## NaLiAlF5 [No. 15]
HSE06 results
computed band gap: 9.43 eV

## Ca3Ag8Au [R3m]
r2SCAN results
D(EF) with spin-orbit interaction: 0.39 per eV per atom

## Al3O3N [No. 62]
r2SCAN results
electron density-of-states effective mass: 0.38 m_0
conduction-band effective DOS at 300 K: 5.9e+18 cm^-3
spacing of the two lowest CBs: 1.34 eV
effective mass of a hole (m*h): 1.7 m_0
valence band DOS mass: 2.8 m_0
effective valence band density of states (300 K): 1.2e+20 cm^-3

## Li4TcO4 [P-1]
HSE06 results
computed minimum direct band gap: 3.22 eV

## CdCl2-type NiI2
r2SCAN+U+rVV10 results
largest spin magnetic moment in an atom-centered sphere: 1.52 Bohr magnetons
experiment: ordered moment = 1.6 μB (for Ni, 4.2 K, neutron diffraction)

## MnPt8Al2 [No. 12]
r2SCAN results
Al quadrupolar coupling constant CQ (absolute value): 5.09 MHz
maximum aluminum nuclear quadrupole resonance (NQR) frequency: 1.51 MHz

## Rb2NaMg2H7 [I4/mmm]
r2SCAN shifted to the HSE06 gap results
long-wavelength refractive index: 1.75
high-frequency dielectric constant ε∞: 3.06
n at 589 nm: 1.80
double refraction at long wavelengths: 0.009
birefringence Δn at 589 nm: 0.009
reciprocal dispersive power: 22

## CaInPuBr6 [No. 163]
r2SCAN+rVV10 results
conduction-band effective mass parallel to the ab plane: 44 m_0

## C5H15Cl2NPW [P-1]
r2SCAN+rVV10 results
first-order pressure coefficient of the electronic gap: -2.8 meV/GPa
computed hydrostatic deformation potential of the gap (dE_g/dlnV): 0.03 eV
computed aV (lowest direct gap): -0.11 eV
bulk modulus: 11.5 GPa

## SiH3I [P21/c]
r2SCAN + SOC results
hole-band spin splitting: 0.00 meV
valence-band spin-splitting coefficient α: 0.00 eV Å
conduction-band spin splitting: 0.00 meV
k-linear conduction-band spin-splitting coefficient: 0.00 eV Å

## Y8Au3Te4Se [No. 166]
r2SCAN+rVV10 results
ε″ (interband, 3 eV): 7.0
ε″ (interband, 5 eV): 6.5

## LiAl2PN4 [No. 121]
r2SCAN + SOC results
r²SCAN energy gap with spin-orbit interaction: 3.67 eV